Computed values

MACE-MPA-0 (machine-learned potential) gives Fe2PdNi9 [Cmmm] a formation energy of -0.04 eV/atom.
rigid-ion Morse (force field) predicts that nickel(II) oxide [R-3m] (+2% uniaxial strain along [11-20], other dimensions held) has an energy relative to the unstrained cell of 3.803 meV/atom and a uniaxial stress, positive in tension of 6.465 GPa.
HSE06@PBE gives wurtzite zinc sulphide [P63mc] (-0.5% biaxial strain in the (0001) plane) a theoretical band gap of 3.23 eV. As measured, unstrained ZnS (2H, P63mc) has a band gap of 3.91 eV (2 K, gap at Gamma).
HSE06@PBE gives GeBi2Sb2Te7 [P-3m1] (+3% biaxial strain in the (0001) plane, other dimensions held) (remark: doubtful: the step to a band edge, which was taken from another method's bands, may not hold here) a theoretical smallest direct gap of 0.506 eV.
r2SCAN meta-GGA gives ScYN2 [P4/mmm] (on the lattice of ScInN2) an elastic constant C33 of 509.3 GPa and an elastic constant C44 of 153.6 GPa.
DFT (PBEsol) gives Li2VSe2 [P-4m2] a density of states within about 0.2 eV of the Fermi level of 0.460 states/eV per atom, a spin polarisation near the Fermi level of 94.49 % and a largest spin moment on one atom of 2.482 μB.
DFT (PBE) predicts that YGaAl2N4 [P3m1] (on the lattice of InGaAl2N4) has a theoretical band gap of 1.94 eV.
PET-MAD-S 1.6 (machine-learned potential) gives B1-molybdenum mononitride a volume of 10.1 Å³/atom. In experiments on MoN (P63mc), the volume is 10.01 Å³/atom (diffraction).
RPBE gives a sheet of BAs a lowest optical phonon at the zone centre (negative if imaginary) of 166.6 cm⁻¹.
SevenNet-0 (machine-learned potential) gives Cs3TaNb2O9 [Cmmm] a formation energy of -2.29 eV/atom.
DFT-LDA predicts that GeSi2 [Imma] (at 6 GPa) (remark: doubtful: the gap is so narrow that the bands may be inverted) has a hole mass (harmonic mean over directions) of 0.191 m_e.
optB88-vdW predicts that Ge3Si3N8 [Pm] has a volume of 11.8 Å³/atom.
r2SCAN meta-GGA gives CdPbSi [P63/mmc] a theoretical band gap of 0.00 eV.
AM05 predicts that TaNb3N4 [Pm] has a density of states within about 0.2 eV of the Fermi level of 0.297 states/eV per atom.
DFT (PBE) predicts that YLuO3 [R32] (+2% biaxial strain in the (11-20) plane, other dimensions held) has a mean electron effective mass of 0.41 m_e.
DFT (PBE) gives MgCdPb2O4 [Pm] (+5.4% shear strain between [001] and [010]) an energy relative to the unstrained cell of 1.810 meV/atom and a shear stress of 0.548 GPa.
r²SCAN+rVV10 predicts that Sc2Ge2Te5 [P-3m1] (+1% biaxial strain in the (11-20) plane, other dimensions held) (remark: doubtful) has a hole mass (harmonic mean over directions) of 0.876 m_e.
PET-OMat-S (machine-learned potential) predicts that CePd2P2 [I4/mmm] has a lowest optical phonon at the zone centre (negative if imaginary) of 75.86 cm⁻¹.
HSE06 hybrid DFT gives double perovskite Ba2ScNbO6 (+1.6% biaxial strain in the (001) plane) a theoretical smallest direct gap of 4.132 eV.
WC predicts that CoNiSi4 [R-3m] has a density of states within about 0.2 eV of the Fermi level of 0.183 states/eV per atom.
DFT (PBE) predicts that Hf2VMoN4 [P4mm] (remark: not the ground state) has a net magnetic moment of 0.11 μB/atom.
DFT-LDA gives VNbO4 [P-4m2] (on the lattice of ScNbO4) a density of states within about 0.2 eV of the Fermi level of 0.451 states/eV per atom, a spin polarisation near the Fermi level of 85.72 % and a largest spin moment on one atom of 1.511 μB.
DFT (PBEsol) gives Rb2MgZnF6 [P4/mmm] a mean electron effective mass of 0.52 m_e.
DFT (PBE) gives VNbC2 [P-6m2] (-3% biaxial strain in the (0001) plane) a density of states within about 0.2 eV of the Fermi level of 0.599 states/eV per atom, a mean Fermi velocity of 3.407 10⁵ m/s, an energy relative to the unstrained cell of 28.38 meV/atom and a mean in-plane stress, positive in tension of -15.72 GPa.